Calculated properties

[HSE06] hafnium ruthenium nickel silicide (HfRuNiSi₂) (I4̄m2): average DOS within approximately ±0.4 eV of the Fermi level = 0.326 states/eV per atom
[PBEsol] Rh₃CoY₂B₄C₂ (C222): ΔEf = -0.59 eV atom⁻¹
[r2SCAN] Hf5TaRu6 (Immm), (001) surface, 13.6 Å film: surface energy σ = 2.26 J/m²
[r2SCAN] strontium copper nickel fluoride (SrCuNiF₆) (C2), (100) face, slab thickness = 10.8 Å: largest local magnetic moment (spin contribution) = 1.752 μB
[PBEsol] copper zinc gallium selenide (CuZn₂GaSe₄) (R3m), neutral Zn-on-Cu antisite (Zn_Cu), supercell size: 32 atoms, reference: pure elements: E_form = -0.63 eV
[LDA] calcium iridium nickel phosphide (Ca₂Ir₄NiP₃) (P4̄m2), neutral Ca vacancy (V_Ca), supercell size: 30 atoms, reference: pure elements (remark: doubtful: it includes the strain energy of another functional's geometry): E_form = 4.66 eV
[r2SCAN+SOC] Mo₂BC (Cmcm) (remark: doubtful: it includes the strain energy of another functional's geometry): ΔEf = -0.31 eV atom⁻¹
[HSE12s] hexagonal MnLiBO₃, neutral interstitial F (Fᵢ), 36-atom host supercell (remark: not the ground state): calculated largest gap near EF = 2.817 eV, calculated highest occupied to lowest unoccupied eigenvalue gap = 2.817 eV, total magnetization of the cell = 29 μB, largest local magnetic moment (spin contribution) = 4.396 μB
[DD-r2SCANH] Ca₃Sb₂S₄Te₂ (R3̄m): calculated largest gap near EF = 1.717 eV, calculated highest occupied to lowest unoccupied eigenvalue gap = 1.717 eV
[TASK] chromium palladium oxide (CrPd₂O₆), neutral O vacancy (V_O) (next to 1 Cr and 2 Pd) in a sheet, 27-atom host supercell: total magnetization of the cell = 6 μB, largest local magnetic moment (spin contribution) = 2.610 μB
[SG4] CaCs₂ClI₃ (Immm), (010) face, slab thickness = 12.1 Å (remark: doubtful: it includes the strain energy of another functional's geometry): surface energy σ = 0.10 J/m²
[PBEsol] Ga₂InAsSb₂ (P3m1), substitutional Se on the Sb site (Se_Sb) (next to 1 Ga and 3 In), 1 out of 8: average DOS within approximately ±0.4 eV of the Fermi level = 0.159 states/eV per atom
[HSE06] HfN (P63/mmc), C substituting for N, 1 in 24 (remark: doubtful: it includes the strain energy of another functional's geometry): substitution energy = 1.57 eV
[r2SCAN] Pt₂CuIn₄ intermetallic (R3̄m), substitutional Ag on the Pt site (Ag_Pt), 1 out of 8: average DOS within approximately ±0.4 eV of the Fermi level = 0.415 states/eV per atom
[HSE06] ZrMnGe, (001) film, about 14 Å thick (on the ordered crystal's own axes), with Hf for the outermost Zr: net spin moment = 0.91 μ_B/atom
[PBEsol] Th₅Pb₃ intermetallic (P6₃/mcm), substitutional Ga on the Pb site (Ga_Pb), 1 out of 12: average DOS within approximately ±0.4 eV of the Fermi level = 0.976 states/eV per atom
[r2SCAN] Rh₃BSn (P4/mbm), (100) face, slab thickness = 11.4 Å: electron work function = 4.26 eV
[vdW-DF-cx] SbVO₄ (I4₁md), neutral vanadium-on-Sb antisite, supercell size: 24 atoms, reference: pure elements (remark: doubtful: it includes the strain energy of another functional's geometry): E_form = -4.53 eV
[r2SCAN] cadmium zinc sulfide (Cd₃Zn₂S₅) (Imm2), (100) face, slab thickness = 4.0 Å: surface energy σ = 0.39 J/m²
[PBEsol] Ti₃NbCo₈ intermetallic (Cm), neutral Co vacancy (V_Co) (site 1 of 4), 36-atom host supercell: average DOS within approximately ±0.4 eV of the Fermi level = 1.382 states/eV per atom
[HSE06] Ag4ZnIn2 (C2/m), (001) surface, 14.6 Å film: calculated E_gap = 0.00 eV
[HSE06+D3(BJ)] Hf2SSe3 (P21/m): calculated direct band gap = 1.443 eV, orientationally averaged effective hole mass (harmonic average) = 0.281 m_e [lab value: Hf2SSe3 (alloy, P-3m1): band gap = 1.35 eV (300 K, optical absorption edge)]
[HSE06] MgBa₂S₂I₂ (I4/mmm), (100) face, slab thickness = 7.4 Å: calculated direct band gap = 3.058 eV
[PBEsol] ScCoNiGa intermetallic (F4̄3m), substitutional Hf on the Sc site (Hf_Sc), 1 out of 8 (remark: doubtful: two programs disagree under PBEsol): total magnetization of the cell = 5.286 μB
[PBEsol+DMFT] barium strontium copper oxide (Ba₃SrCu₂O₆) (C2): largest long-lived d-shell local moment in the paramagnetic state = 0.014 μB, largest instantaneous d-shell moment m_inst = 0.866 μB
[HISS] LaTlI, Sc substituting for La in a sheet, 1 in 8 (remark: doubtful): E_vac − E_VBM = 4.23 eV
[r2SCAN] Sc4AsTe3 (Cmmm), Al substituting for As, 1 in 4: substitution energy = 2.87 eV
[HSEsol] HfFeZn₄ intermetallic (F4̄3m) (remark: doubtful: a missing or small moment may come from starting with too little spin, or none): calculated largest gap near EF = 0.337 eV, calculated highest occupied to lowest unoccupied eigenvalue gap = 0.337 eV
[HSE06] zirconium titanium nitride (Zr₅TiN₆) (P3̄m1), neutral N vacancy (V_N) (site 2 of 3), 36-atom host supercell: average DOS within approximately ±0.4 eV of the Fermi level = 0.311 states/eV per atom
[SG4] Sc₂Cu₂Bi intermetallic (P4/mbm), neutral interstitial N (Nᵢ), supercell size: 30 atoms, reference: pure elements (remark: doubtful: it includes the strain energy of another functional's geometry): E_form = -1.76 eV
[optB86b-vdW] Cd3Hg2STe4 (P1), In substituting for Cd (next to 4 Te), 1 in 9 (remark: doubtful: it includes the strain energy of another functional's geometry): substitution energy = 0.57 eV
[r2SCAN] GaInNAs (Cm), (010) face, slab thickness = 3.7 Å: E_vac − E_VBM = 5.45 eV